DFT results

When TbN (Fm-3m) is measured, the volume is 15.01 Å³/atom (diffraction).
Q: What does PBE give for TbN in Fm-3m?
A: The volume is 15 Å³/atom.

Task: estimate the HSE06@PBE result for a sheet of InGaSe2 in C2/m (1 layer).
Answer: electron affinity 3.8 eV

Task: estimate the PBE result for a (010)-oriented BaNCSCl surface in P2₁/m (9.2 Å thin film).
Answer: ionization energy 5.6 eV

Experimentally, bulk C (diamond, Fd-3m) has a band gap of 5.45 eV.
Task: estimate the PBE result for the (10-11) surface of lonsdaleite (C) in P63/mmc (12.5 Å film, hydrogen-capped).
Answer: calculated band gap 2.2 eV

Task: estimate the PBEsol result for a (001)-oriented AlTaO₄ surface in C2/m (12.3 Å thin film).
Answer: surface energy 0.9 J/m2

Q: What does PBE give for a (010)-oriented Sn₂CdSeTe₂ surface in P2₁/m (6.6 Å thin film)?
A: The electron affinity is 4.3 eV.

Task: estimate the PBE result for a (001)-oriented AgFeAs surface in P4/nmm (12.0 Å thin film) (remark: doubtful).
Answer: density of states within about 0.2 eV of the Fermi level 0.490 states/eV per atom

Q: What does PBE give for the (100) surface of Na3AsSe4 in P-421c (7.4 Å film)?
A: The surface energy is 0.2 J/m2.

Task: estimate the PBE result for a (112̄0)-oriented Zr₂Rh₂BiSb surface in R3m (6.8 Å thin film).
Answer: mean distance to the nearest neighbour 2.689 Å, distance between the film's outermost nuclei 5.086 Å and shortest distance between two atoms 2.589 Å

Task: estimate the PBE0@PBE result for the (100) surface of GeSiN2O in P21 (9.7 Å film).
Answer: ionization energy 8.1 eV

Q: What does PBEsol give for a (111)-oriented L12 MnPt₃ surface in Pm3̄m (6.8 Å thin film)?
A: The density of states within about 0.2 eV of the Fermi level is 1.074 states/eV per atom, the spin polarisation near the Fermi level is -4.42 % and the largest spin moment on one atom is 4.423 μB.

Q: What does r2SCAN give for a (112̄0)-oriented ordered Mg₀.₅Cd₀.₅S surface in R3̄m (7.6 Å thin film)?
A: The surface energy is 0.8 J/m2.

Task: estimate the PBE+D3 result for a (100)-oriented β-NaFeO2-type MgSiN₂ surface (5.3 Å thin film).
Answer: electron affinity 2.5 eV

Q: What does vdW-DF2 give for the (11-20) surface of CuCrSe2 in R3m (5.5 Å film) (remark: doubtful: it includes the strain energy of another functional's geometry)?
A: The surface energy is 0.5 J/m2.

Q: What does PBE+D3(BJ) give for the (001) surface of InAlO3 in C2/m (11.7 Å film) (remark: doubtful: it includes the strain energy of another functional's geometry)?
A: The surface energy is 1.7 J/m2.

Q: What does PBE give for a neutral Au-site vacancy (V(Au)) (10-fold site) in Sc₃Au₃Ga₈ in C2/m (periodic cell with 28 atoms)?
A: The mean outward shift of the defect site's first shell of neighbours is -0.138 Å and the largest shift of a host atom is 0.450 Å.